Simulation summary

compound  space group  case  method  remark  atomic volume [Å³/atom]  expt.
PbSn3Pd8  #6  -3% [100] uniaxial strain  DFT (r2SCAN)  -  17.0  -
FeTaB2  #62  -  DFT (PBEsol)  -  9.4  -
Sn2Mn3S2  #166  -  SCAN  doubtful: it relaxed to a cell whose proportions differ from the given one's by over 8%  18.9  -
NiCsS2  #71  -  DFT (PBEsol)  -  26.1  -
Pd3Pt2Si4  #156  at 10 GPa  hybrid DFT (HSE06)  -  14.9  -
Ta4V2C3N3  #156  -  DFT (LDA)  -  10.1  -
Ta2B  #140  +4.5% biaxial strain parallel to (001)  DFT (LDA)  -  14.0  unstrained Ta2B (I4/mcm): volume 13.56 Å³/atom (diffraction)
Ba3Nb2ZrO9  P-3m1  -  DFT (r2SCAN)  -  14.1  -
Ta4FeP  P4/mcc  +1.2% biaxial strain in the (001) plane  DFT (PBEsol)  -  15.5  -
ordered Cd0.125Hg0.875S0.75Se0.25  #156  -  DFT (r2SCAN)  -  26.9  -
Cu8AgNiPt2  #10  -  DFT (PBEsol)  -  12.4  -
Ni2Pd2TiHf2P4  #6  at 8 GPa  DFT (PBEsol)  -  14.1  -
Pd3Co2Fe2  #160  +2.4% biaxial strain parallel to (0001)  DFT (r2SCAN)  -  13.7  -
AlNiCe  #189  -  hybrid DFT (HSE06)  -  18.0  -
ordered Cd0.6Zn0.4S  #119  -  DFT (r2SCAN)  -  22.9  -
In5PdY3  #189  -  DFT (r2SCAN)  -  24.0  -
SnCdSe2  P3m1  -  r²SCAN+rVV10  -  30.9  -
cubic GaSb  -  -  DFT (PBEsol)  -  28.5  -
ordered In0.75Al0.25Sb  #123  -  PET-MAD-S 1.6 (machine-learned potential)  -  27.0  -
LaMnAl6  P4/mmm  -  MACE-MPA-0 (machine-learned potential)  -  19.4  -
AgFr4Br3  #65  -  DFT (PBEsol)  -  50.1  -
ordered Ga0.5Al0.5P  #160  -  revTPSS  -  20.4  -
Sn2Mn2Lu  #139  -  DFT (r2SCAN)  not the ground state  22.0  -
Al2Mg3S6  #146  -  rSCAN  -  22.9  -
ordered V2NbMo0.5W0.5Se8  #38  -  r²SCAN+rVV10  -  21.0  -
Ti2TaC  #65  -  AM05  -  14.0  -
Sn2InAuNi8  #156  at 8 GPa  SevenNet-l3i5 (machine-learned potential)  -  13.2  -
CuSrSeF  #129  +1.5% biaxial strain parallel to (001)  CHGNet 0.3.0 (machine-learned potential)  -  18.9  unstrained CuSrSeF (P4/nmm): volume 18.25 Å³/atom (diffraction)
Sb2STe2  #10  -1% [010] uniaxial strain  PET-MAD-S 1.6+D3(BJ) (machine-learned potential)  -  29.9  -
Al3NiPt2Hf3  #189  +1.6% [0001] uniaxial strain  PET-OMAD-S (machine-learned potential)  -  16.6  -
Al5Ag  #123  -  OFR2  -  16.0  -
In6AsP5  #157  -  GFN1-xTB (tight binding)  -  26.9  -